DFT results

Calculations on KCrAs2O7 (C2, no. 5) with DFT-PBEsol yield a net magnetic moment of 0.3 μB/atom.
Calculations on cubic PrO2 with DFT-PBEsol yield a net magnetic moment of 0.3 μB/atom.
Calculations on cubic spinel NiRh2O4 with DFT (r2SCAN) (remark: not the ground state) yield a net magnetic moment of 0.0 μB/atom.
Calculations on KFe3F10 (Pma2, no. 28) with PBE+U yield a net magnetic moment of 0.0 μB/atom.
When MnNiSb (F-43m) is measured, the saturation moment per atom is 1.34 μB (polycrystal, 5 K, SQUID magnetometry). Calculations on half-Heusler MnNiSb with DFT-PBEsol yield a net magnetic moment of 1.3 μB/atom.
Experimentally, Mn2CoAl (F-43m) has a saturation moment per atom of 0.487 μB (inverse Heusler, arc-melted). With DFT-PBE, we obtain for inverse Heusler Mn2CoAl (remark: doubtful) a net magnetic moment of 0.5 μB/atom.
With DFT-PBEsol, we obtain for LaNi5 (P6/mmm, no. 191) (lattice fixed to that of LaZn5) a net magnetic moment of 0.3 μB/atom.
In the lab, FeCoPtNi (alloy, Fm-3m) shows a saturation moment per atom of 1.452 μB (50 K, isothermal magnetization). Calculations on FeCoPtNi (P4mm, no. 99) with DFT (r2SCAN) yield a net magnetic moment of 1.5 μB/atom.
With DFT-PBE, we obtain for FeZnAsCl (Cm, no. 8) a net magnetic moment of 0.0 μB/atom.
With DFT-PBEsol, we obtain for Ba2La2MnO6 (I4/mmm) (-1.5% uniaxial strain along [110], other dimensions held) a net magnetic moment of 0.4 μB/atom.
With DFT-PBEsol, we obtain for Mn2IrPd (C2/m, no. 12) (under biaxial strain of +2% in the (001) plane) a net magnetic moment of 0.0 μB/atom.
Calculations on SrNi2Cr2O8 (P1, no. 1) with DFT (r2SCAN) yield a net magnetic moment of 0.5 μB/atom.
Calculations on TiPbCSn (Pmm2, no. 25) (lattice fixed to that of TiMoCSn) with DFT-PBEsol yield a net magnetic moment of 0.3 μB/atom.
With DFT (r2SCAN), we obtain for RbLiFeO2 (C2/m) a net magnetic moment of 0.0 μB/atom.
With DFT (r2SCAN), we obtain for SrTlCr2F11 (I4/m, no. 87) a net magnetic moment of 0.4 μB/atom.
With DFT-PBEsol, we obtain for CoNi2Cu2 (R3m, no. 160) (at 5 GPa) a net magnetic moment of 0.4 μB/atom.